In experiments on unstrained Mg2CaSb2 (P-3m1), the volume is 28.51 Å³/atom (diffraction). Calculations on Mg2CaSb2 (P-3m1, No. 164) (+1.5% uniaxial strain along [11-20]) with GGA-PBEsol yield a V/N of 28 Å³ per atom. With r²SCAN, we obtain for Cd2GeSiBi4 (I-4, No. 82) (at 3 GPa) an a-axis length of 6.474 angstrom, a lattice constant c of 12.27 angstrom, a theoretical density of 7.504 g/cm³, an average nearest-neighbor distance of 2.702 angstrom and a mean Bi-site bond distance (CN = 4) of 2.757 angstrom. With HSE12, we obtain for PtLaSbO6 (P312, No. 149) a calculated smallest direct gap of 4.806 eV. Calculations on InAl3As4 (P-43m) (-1.6% uniaxial strain along [001]) with GGA-PBEsol (remark: without LO-TO splitting) yield a highest-frequency Γ mode without LO–TO splitting of 363 cm⁻¹. With PET-OMat-S+D3(BJ) (machine-learned potential), we obtain for HfS3 (P21/m, No. 11) (+2% uniaxial strain along [100]) a V/N of 20 Å³ per atom. Calculations on SrBa3Cl4Br4 (I4mm, No. 107) with r²SCAN yield a theoretical density of 3.854 g/cm³, an average nearest-neighbor distance of 3.164 angstrom, an a-axis length of 7.460 angstrom, a lattice constant c of 14.88 angstrom, an avg. distance from Sr to its 8 NNs of 3.160 angstrom and an avg. distance from Ba to its 8 NNs of 3.252 angstrom. With r2SCAN+D3(BJ), we obtain for HgAg2GeS3Te (Cm, No. 8) a V/N of 24 Å³ per atom. With GGA-PBEsol, we obtain for YNaS2 (R3m, No. 160) a lowest zone-center optical phonon frequency (negative if imaginary) of 105.1 cm⁻¹, an isotropic average of the lattice thermal conductivity tensor at 300 K of 4.225 W/m-K, a lattice thermal conductivity perpendicular to the c axis at 300 K of 5.385 W/m-K, a c-axis lattice thermal conductivity at 300 K of 1.905 W/m-K and an orientation-averaged phonon thermal conductivity at 300 K for isotopically pure material of 4.235 W/m-K.